formula	space group	case	functional	remark	result	lab value
2H-copper indium oxide	-	at 2 GPa	HSE06	-	calculated direct band gap 2.720 eV	-
ZnSe (zinc selenide)	-	under uniaxial strain of -1% in the [001] direction	PBEsol	without LO-TO splitting	highest phonon wavenumber at q = 0 (without LO–TO splitting) 211 1/cm	unstrained ZnSe (zinc blende, F-43m): highest zone-centre phonon = 205 cm⁻¹ (powder, 300 K, Raman scattering)
ScInN2	R-3m	-	PBE	-	hole effective mass (harmonic mean over directions) 0.414 m_e; Hill shear modulus 100.1 GPa; VRH Young's modulus 253.1 GPa; C11 356.6 GPa; C12 103.7 GPa	-
rhombohedral aluminum carbide	-	-	HSEsol	-	calculated bandgap 2.1 eV	band gap = 3.0 eV (approximate value)